DFT results

Sr5Se4Te (space group I4/m)
functional: HSE06
lowest ω_opt(Γ) (< 0 if imaginary): 65.44 cm-1

S₃Se₂TeZr₃ (space group P3m1, No. 156)
functional: HSE06+D3(BJ)
elastic tensor component C33: 59.97 GPa
elastic tensor component C44: 17.89 GPa
Voigt-Reuss-Hill Poisson ratio ν_VRH: 0.216

Au₉NbV₂ (space group P3̄m1, No. 164)
functional: PBEsol
bulk modulus K: 164 GPa

AlNbO₄ (space group P2/c, No. 13), +2% (100) biaxial strain, out-of-plane dimension fixed
functional: r²SCAN
mean nearest-neighbour (NN) spacing: 1.911 Å
min. O–1NN distance: 1.905 Å
maximum distance from O to its first-shell neighbors: 2.178 Å

YZnSbO (space group R-3m)
functional: PBEsol+U
computed band-gap energy: 0.00 eV

B2 RhAl (space group Pm-3m), +1% uniaxial strain along [110]
functional: PET-OMat-S (machine-learned potential)
energy relative to the unstrained structure: 1.014 meV atom⁻¹
tension-positive uniaxial stress: 2.429 GPa

PdTe₂ (space group P3̄m1, No. 164)
functional: sX-LDA
computed band-gap energy: 0.00 eV
expt.: band gap 0 eV (a metal, no gap)

BaSrIn4O8 (space group Pm)
functional: HISS+SOC
hole effective mass (harmonic mean over directions): 1.398 m0

NbTaZn₂ (space group P4/mmm, No. 123)
functional: r²SCAN
density of states within about 0.2 eV of the Fermi energy: 0.403 states/eV per atom
direction-averaged Drude plasma frequency: 5.632 eV
ħω_p,ab: 6.452 eV
intraband plasma frequency ω_p (E ∥ c): 3.451 eV
bulk resistivity × MFP, directional mean: 11.13 10⁻¹⁶ Ω m²
in-plane ρλ product: 8.676 10⁻¹⁶ Ω m²

Mg₄STe₃ (space group Cm, No. 8), (001) in-plane biaxial strain of +1%
functional: r²SCAN
energy relative to the unstrained structure: 0.992 meV atom⁻¹
⟨σ_∥⟩ (tension positive): 0.516 GPa

In₄O₉Sr₃ (space group R3, No. 146)
functional: WC
remark: doubtful: it includes the strain energy of another functional's geometry
formation enthalpy: -2.07 eV/atom

SiV₅ (space group Cmmm, No. 65), under an applied pressure of 4.5 GPa
functional: r²SCAN
average volume per atom: 12.7 A^3/atom

S₃TeZr₂ (space group P3m1, No. 156), (0001) in-plane biaxial strain of +1%
functional: rVV10
computed band-gap energy: 0.00 eV

NiV₅ (space group P2/m, No. 10), (001) in-plane biaxial strain of +1.5%
functional: r²SCAN
lowest ω_opt(Γ) (< 0 if imaginary): 139.8 cm-1

AlHf₂Rh₆Sc₃ (space group Immm, No. 71), (010) in-plane biaxial strain of -2.4%
functional: r²SCAN
lowest ω_opt(Γ) (< 0 if imaginary): 93.79 cm-1

AgCdY₂ (space group P4/mmm, No. 123), (001) in-plane biaxial strain of +2.4%
functional: rSCAN
density of states within about 0.2 eV of the Fermi energy: 0.723 states/eV per atom
avg. Fermi velocity v_F: 4.083 10⁵ m/s

Au₂IrMg₃ (space group P4/mmm, No. 123)
functional: PET-OMAD-S (machine-learned potential)
formation enthalpy: -0.47 eV/atom

GeSi₉Sn₂ (space group P3m1, No. 156), +2.4% axial strain along [0001] at fixed cross-section
functional: GFN1-xTB (tight binding)
energy relative to the unstrained structure: 6.375 meV atom⁻¹
tension-positive uniaxial stress: 3.419 GPa

SiTi₃ (space group I4/mmm, No. 139)
functional: PBEsol
remark: without LO-TO splitting
ω_max(Γ): 337 cm-1

CaO₄W (space group I4₁/a, No. 88), uniaxial [001] strain of -2%
functional: r²SCAN
mean lateral strain ε_lat: 0.468 %

AgHg2ScSe3S (space group Cm)
functional: PBEsol
Debye temperature from elastic wave velocities: 143.7 K

Li2Ca2AsP (space group P-4m2)
functional: r²SCAN
ω_max(Γ) of the simulation cell: 349.9 cm-1

Nb₂Ni (space group P6₃/mmc, No. 194)
functional: vdW-DF-cx+SOC
density of states within about 0.2 eV of the Fermi energy: 1.357 states/eV per atom

OTi₆ (space group P3̄1m, No. 162), (112̄0) in-plane biaxial strain of +2%
functional: PBEsol
lowest ω_opt(Γ) (< 0 if imaginary): 137.3 cm-1